PET-MAD-S 1.6 (machine-learned potential) run on Hf3Zr3TiN7 (space group I4mm, no. 107), -3.6% biaxial strain in the (100) plane finished: volume per atom = 11.1 Å³/atom
LDA run on Mo2VReS8 (space group Pmm2, no. 25) finished: volume per atom = 16.2 Å³/atom
optB88-vdW run on Cr3Si (trichromium silicide) (space group Pm-3n, no. 223) finished: volume per atom = 11.4 Å³/atom [experiment: volume = 11.81 Å³/atom (diffraction)]
PET-OMat-S (machine-learned potential) run on TaP (tantalum phosphide) (space group I4_1md, no. 109) finished: volume per atom = 15.9 Å³/atom
GGA-PBE run on Hf2Zr5N7 (space group C2/m), -2.4% biaxial strain in the (010) plane finished: volume per atom = 11.7 Å³/atom
PET-OMAD-S+D3(BJ) (machine-learned potential) run on InBr3 (indium(III) bromide) (space group P2_1/c, no. 14) finished: volume per atom = 30.8 Å³/atom [experiment: InBr3 (C2/m): volume = 30.33 Å³/atom (diffraction)]
PET-OMat-S (machine-learned potential) run on Ba2ZrSnO6 (space group Fm-3m), at 8 GPa finished: volume per atom = 14.2 Å³/atom
PET-OMat-S (machine-learned potential) run on Ti3HfCP3 (space group R3m, no. 160), -3% uniaxial strain along [0001] finished: volume per atom = 14.6 Å³/atom
PBE+D3(BJ) run on BeZnSeTe (space group P3m1, no. 156), -1.5% biaxial strain in the (0001) plane finished: volume per atom = 21.6 Å³/atom
GGA-PBE run on GaAl3PSb3 (space group Cm, no. 8) finished: volume per atom = 27.9 Å³/atom
LDA run on Zr12MnCoTe4 (space group P-62m, no. 189) finished: volume per atom = 20.1 Å³/atom
AM05 run on antiperovskite Ca3PbO (space group Pm-3m), -1% uniaxial strain along [110] finished: volume per atom = 22.3 Å³/atom [experiment: unstrained Ca3PbO (Pm-3m): volume = 22.77 Å³/atom (diffraction)]
GGA-PBEsol run on GaBP2 (space group P-4m2), at 15 GPa finished: volume per atom = 13.9 Å³/atom
rigid-ion Morse (force field) run on GeSi3O8 (space group P321), P321 order with 50% unlike pairs finished: volume per atom = 17.6 Å³/atom
MACE-MPA-0 (machine-learned potential) run on B1 potassium bromide, at 3 GPa finished: volume per atom = 32.3 Å³/atom [experiment: KBr (Fm-3m) at ambient pressure: volume = 35.69 Å³/atom (diffraction)]
PBE+D3(BJ) run on orthorhombic magnesium silicon nitride, -1.2% uniaxial strain along [010] finished: volume per atom = 10.5 Å³/atom